Crystal  Symmetry  Case  Functional  Remark  Volume [Å^3/atom]  experiment
Ni3Pt3Ti2  Pmmm  -  DFT (r2SCAN)  -  13.3  -
Al3ReSi2Zr3  P-62m  -  PET-OMAD-S (machine-learned potential)  -  16.9  -
Ru3Pd3Al5Sn  Cmm2  +1% biaxial strain in the (001) plane  DFT (r2SCAN)  -  14.4  -
GaMn6Pb5Zr  P-6m2  -  DFT (r2SCAN)  not the ground state  20.5  -
Co2Ni3Pt2  R-3m  -3.6% uniaxial strain along [1-100]  PET-OMat-S (machine-learned potential)  -  12.4  -
AuCaNSr  Cmcm  -  SevenNet-l3i5 (machine-learned potential)  -  22.2  -
IIn2LiS3  Cm  -  PET-OMAD-S (machine-learned potential)  -  26.5  -
BaMo2O4  Imma  -  SCAN+rVV10  -  14.2  -
hafnium digermanide (HfGe2)  Cmcm  -  DFT (PBEsol)  -  17.4  volume = 18.03 Å³/atom (diffraction)
HfMo2Si4Zr3  Cm  -  DFT (PBEsol)  -  16.6  -
O4SnTi  I-4m2  -  MACE-MPA-0 (machine-learned potential)  -  13.0  -
Co3Cr2Ir3  Fmmm  +2.25% uniaxial strain along [100]  SevenNet-l3i5 (machine-learned potential)  -  12.4  -